When tetragonal BaTiO3 in P4mm (+1.5% (001) biaxial strain, out-of-plane dimension fixed) is calculated with GW (G0W0@PBEsol), the computed band gap is 3.34 eV. As measured, unstrained BaTiO3 (P4mm) has a band gap of 3.25 eV. We ran PBEsol on LiAgTa2O6 in R3 and found that its computed band gap is 2.34 eV. We ran PBE0@PBE on MoSSe in P-6m2 (ordered P-6m2 structure with 5% unlike-atom pairs) and found that its computed band gap is 1.50 eV. Measurements on MoSSe (Janus 1H monolayer, P3m1) find an optical gap of 1.75 eV (monolayer, 77 K, photoluminescence). We ran PBE0@PBE on ordered Sn0.5Ge0.5S2 in I-4 and found that its computed band gap is 3.74 eV.